DFT results

formula & symmetry & functional & average volume per atom [A^3/atom] & experimental value \\
\hline
RbFeO₂ & Fd-3m & r2SCAN+U & 19.1 & RbFeO2 (Pbca): volume = 16.86 Å³/atom (298 K, diffraction) \\
Sr₃Cu₂Au₂ & Immm & GGA-PBE & 27.1 & - \\
TaS₂I₂ & P-1 & r2SCAN+rVV10 & 28.7 & - \\
V₂Si & I422 & r²SCAN & 13.3 & - \\
ReGa & P3m1 & r²SCAN & 15.1 & - \\
EuCo₂P₂ & I4/mmm & GGA-PBE & 15.4 & - \\
Cu₅Ga₃S₇ & P1 & r²SCAN & 18.1 & - \\
hexagonal InGaO3 & P63/mmc & r2SCAN+rVV10 & 11.4 & volume = 11.42 Å³/atom (diffraction) \\
EuRhIn₂ & Cmcm & r²SCAN & 22.9 & - \\
Ni4Al3Si5 & R3m & r²SCAN & 13.5 & - \\
BaAl₂ & P4/nmm & r²SCAN & 29.3 & - \\
C14 Laves phase MgZn₂ & - & GGA-PBEsol & 15.9 & volume = 16.23 Å³/atom (diffraction) \\
ThRhSi3 & I4mm & r²SCAN & 17.6 & - \\
ScNiAs & P-62m & r²SCAN & 15.2 & - \\
Li₃Sr₃Zn₂P₂ & R3m & r²SCAN & 23.1 & - \\
ZrAsTe & Immm & r2SCAN+rVV10 & 22.8 & - \\
ScPS & Cmcm & r²SCAN & 18.8 & - \\
YRhAl₂ & Cmcm & r²SCAN & 18.8 & - \\
Na₂HfI₆ & R-3 & r2SCAN+rVV10 & 37.4 & - \\
Sc₅Sn₄O₈F₇ & C2/m & r2SCAN+rVV10 & 16.3 & - \\
LuIrGa & Pnma & r²SCAN & 18.1 & - \\
BaAl₄ & I4/mmm & r2SCAN+rVV10 & 23.4 & - \\
cubic antiperovskite La₃AlN & - & r²SCAN & 26.6 & - \\
Y₂CuO₂Br₃ & Pm & r2SCAN+rVV10 & 21.1 & - \\
SrFe₂As₂ & I4/mmm & r²SCAN & 20.0 & volume = 19.04 Å³/atom (diffraction) \\
PaRhSi3 & I4mm & r²SCAN & 16.7 & - \\
BaGd₂NiO₅ & Immm & r2SCAN+U & 14.1 & volume = 14.07 Å³/atom (diffraction) \\
tetragonal WO₃ & P4/ncc & r²SCAN & 13.5 & volume = 13.74 Å³/atom (diffraction) \\
BeCN₂ & Pbcm & r2SCAN+rVV10 & 8.8 & - \\
BaZn₂F₆ & P-31m & r²SCAN & 15.4 & - \\
CuCdI₃ & P3m1 & optB86b-vdW & 31.9 & - \\
Cs₂S₃ & Cmc2₁ & r2SCAN+rVV10 & 33.4 & volume = 34.21 Å³/atom (diffraction) \\